LaFeIrSi2 [C2] | DFT-r2SCAN | theoretical bandgap: 0.00 eV
C7H10N2O2 [P-1], at 2 GPa | DD-r2SCANH | theoretical bandgap: 7.75 eV
Cd$_3$SbCl$_3$ [Pm-3m] | DFT-PBEsol | DOS within ~0.2 eV of E$_F$: 0.110 states/eV per atom | isotropic shear modulus μ (Hill approximation): 20.56 GPa | polycrystalline Young's modulus (Hill): 54.45 GPa | elastic modulus C$_{11}$: 99.35 GPa | elastic modulus C$_{12}$: 27.77 GPa | elastic modulus C$_{44}$: 13.94 GPa
Mg-Co-Cu compound Mg$_4$CoCu$_3$ [P4/mmm] | DFT-PBEsol | theoretical bandgap: 0.00 eV
YNbCN [P-6m2] | rVV10 | theoretical bandgap: 0.00 eV
Co-Pt compound Co$_3$Pt [I4/mmm], under uniaxial strain of -4.5% in the [001] direction | DFT-PBEsol | volume per atom: 11.6 A^3/atom
Hf4ZrFe5 [P4/mmm] | MACE-MPA-0 (machine-learned potential) | lowest zone-centre optic mode frequency (negative when imaginary): 45.06 cm-1
SiS2 [Pa-3] | r2SCAN+D3(BJ) | volume per atom: 15.4 A^3/atom; vs measured: SiS2 (I-42d): volume = 21.34 Å³/atom (diffraction)